We ran r²SCAN on ErCoAgB2 (space group I-4m2) and found that its total magnetic moment per atom is 0.81 Bohr magnetons per atom.
In experiments on CoCl2 (rhombohedral, R-3m), the ordered moment is 3 μB (for Co, neutron diffraction). We ran vdW-DF-cx on trigonal CoCl2 (space group P-3m1) and found that its maximum site-projected spin moment is 2.474 μ_B.
Measurements on NaBiS2 (alloy, Fm-3m) find a band gap of 1.4 eV (nanostructure, optical absorption). We ran GW (G0W0@PBEsol) on rhombohedral NaBiS2 (space group R-3m) (-1.5% biaxial strain in the (0001) plane) and found that its calculated Eg is 2.20 eV.
When orthorhombic W3Ag (space group Cmmm) is calculated with PBEsol, the lattice constant a is 3.185 Å, the lattice parameter b is 4.387 Å, the cell length c is 9.116 Å, the mass per unit volume is 17.20 g/cm3, the mean NN distance is 2.710 Å and the minimum distance from W to its nearest neighbors is 2.710 Å.
When hexagonal Y5Si3Ge (space group P6_3/mcm) is calculated with PBE, the bulk modulus B is 72 GPa.
When Ba2FeTeO6 (space group P4/mmm) (P4/mmm order with 67% unlike pairs) is calculated with PBEsol, the density of electronic states g(E) within roughly 0.4 eV on either side of the Fermi level is 0.230 states/eV per atom, the spin polarisation near the Fermi level is -52.14 %, the maximum site-projected spin moment is 3.611 μ_B and the energy relative to the Fm-3m ordering is 33.72 meV/atom.
When triclinic Na4TeO5 (space group P-1) (-3.6% biaxial strain in the (100) plane, other dimensions held) is calculated with PBE, the mean NN distance is 2.090 Å, the minimum distance from Na to its nearest neighbors is 2.259 Å and the longest Na bond length in the first coordination shell is 2.664 Å.
We ran PBE on cubic BaSnHfTiO6 (space group F-43m) and found that its CBM effective mass is 0.68 m_0.
When Co3V4Sn4 (space group P3m1) (on the lattice of Co3Ni4Sn4) is calculated with PBEsol (remark: doubtful: the run may have ended in a false, metastable or unconverged electronic or spin state), the spin polarisation near the Fermi level is -6.90 % and the maximum site-projected spin moment is 0.614 μ_B.
We ran LAK on A15 Nb3Sn (space group Pm-3n) (remark: doubtful: the average over energy may be far from the value at the Fermi level itself, and can even change the other way) and found that its density of electronic states g(E) within roughly 0.2 eV on either side of the Fermi level is 1.346 states/eV per atom.
When CdSnO3 (space group C2/m) (+1% biaxial strain in the (010) plane) is calculated with PBEsol, the atomic volume is 14.2 Å^3/atom.
When Sr2PbHfO6 (space group Pmm2) is calculated with PBE, the atomic volume is 15.1 Å^3/atom.
We ran PBE on cubic perovskite SrNbO3 (space group Pm-3m) (at 5 GPa) (remark: doubtful) and found that its lowest zone-center optical phonon frequency (negative if imaginary) is 97.77 cm-1.
When trigonal LaYSe3 (space group P3m1) is calculated with LDA (remark: doubtful), the CBM effective mass is 0.52 m_0.
When orthorhombic ordered Ta0.5Nb0.5Mo (space group Cmm2) is calculated with PBEsol, the density of electronic states g(E) within roughly 0.2 eV on either side of the Fermi level is 0.641 states/eV per atom, the average Fermi velocity is 6.174 10⁵ m/s, the unscreened plasma energy averaged over polarisation directions is 7.368 eV and the mean ρ0 × λ over crystal directions is 7.177 10⁻¹⁶ Ω m².
We ran PET-OMat-S (machine-learned potential) on orthorhombic C2Si3 (space group Imm2) (remark: doubtful: it relaxed to a cell whose proportions differ from the given one's by over 8%) and found that its atomic volume is 12.2 Å^3/atom.
We ran SevenNet-0 (machine-learned potential) on cubic CuZnO2 (space group F-43m) and found that its ΔHf is -0.93 eV atom⁻¹.
We ran rev-vdW-DF2 on rhombohedral PbZnS2 (space group R-3m) and found that its atomic volume is 25.5 Å^3/atom.
When monoclinic Cr2Cl5 (space group C2/c) is calculated with PBE (remark: doubtful: the gap is so narrow that the bands may be inverted), the CBM effective mass is 1.48 m_0.
We ran PBEsol on cubic W3GaC (space group Pm-3m) (on the lattice of Mn3GaC) and found that its mean NN distance is 2.037 Å and its W-site bond length averaged over the 2 nearest neighbours is 1.881 Å.
In experiments on unstrained YCr6Ge6 (HfFe6Ge6-type, P6/mmm), a = 5.169, c = 8.279 Å (powder X-ray diffraction). We ran PBEsol on YCr6Ge6 (space group P6/mmm) (+1% uniaxial strain along [0001]) and found that its lattice constant a is 5.028 Å, its cell length c is 8.306 Å, its mass per unit volume is 7.639 g/cm3, its mean NN distance is 2.555 Å, its minimum distance from Ge to its nearest neighbors is 2.532 Å and its longest Ge bond length in the first coordination shell is 3.174 Å.
When trigonal Au4Ag5Sn3 (space group P3m1) (-1.2% biaxial strain in the (0001) plane) is calculated with PBEsol, the density of electronic states g(E) within roughly 0.4 eV on either side of the Fermi level is 0.239 states/eV per atom and the mean in-plane normal stress in the tension-positive convention is -2.079 GPa.
We ran PBE on orthorhombic ordered Hf0.25Ti0.75O2 (space group Immm) (+2.4% biaxial strain in the (001) plane) and found that its hole effective mass (harmonic mean over directions) is 2.451 m_0, its strain-induced change in total energy is 21.04 meV/atom and its mean in-plane normal stress in the tension-positive convention is 12.28 GPa.
When tetragonal BaTe2 (space group I4/mcm) (-1% biaxial strain in the (001) plane) is calculated with r²SCAN, the atomic volume is 39.0 Å^3/atom.
Experiment gives unstrained CsO2 (I4/mmm) a volume of 24.55 Å³/atom (diffraction). When tetragonal CsO2 (space group I4/mmm) (-3.6% biaxial strain in the (001) plane) is calculated with PET-OMAD-S (machine-learned potential), the atomic volume is 20.8 Å^3/atom.
When Cs2Zn3N2Te (space group P6/mmm) is calculated with MACE-MPA-0 (machine-learned potential), the atomic volume is 30.2 Å^3/atom.
When tetragonal InTe (space group I4/mcm) is calculated with PBEsol, the G_VRH is 16.88 GPa, the Hill Young's modulus EH is 41.65 GPa, the C11 is 40.26 GPa, the C12 is 11.45 GPa, the C13 is 19.34 GPa and the C33 is 63.50 GPa.
We ran PBE+D3(BJ) on WMoS4 (space group P-6m2) (+2% biaxial strain in the (0001) plane, other dimensions held) and found that its strain-induced change in total energy is 11.71 meV/atom and its mean in-plane normal stress in the tension-positive convention is 5.468 GPa.
We ran CHGNet 0.3.0 (machine-learned potential) on orthorhombic Ce2ZrO6 (space group Immm) and found that its atomic volume is 12.8 Å^3/atom.
We ran r²SCAN on hexagonal Ag2O (+4.5% biaxial strain in the (0001) plane) and found that its density of electronic states g(E) within roughly 0.2 eV on either side of the Fermi level is 0.520 states/eV per atom, its average Fermi velocity is 3.967 10⁵ m/s, its strain-induced change in total energy is 8.681 meV/atom and its mean in-plane normal stress in the tension-positive convention is 2.216 GPa.
When orthorhombic CaPbHf2O6 (space group Amm2) (at 10 GPa) is calculated with PBEsol, the atomic volume is 12.6 Å^3/atom.
When orthorhombic ordered Sn0.25Si0.75O2 (space group Pmmm) (+1% biaxial strain in the (001) plane) is calculated with PBEsol, the CBM effective mass is 0.33 m_0.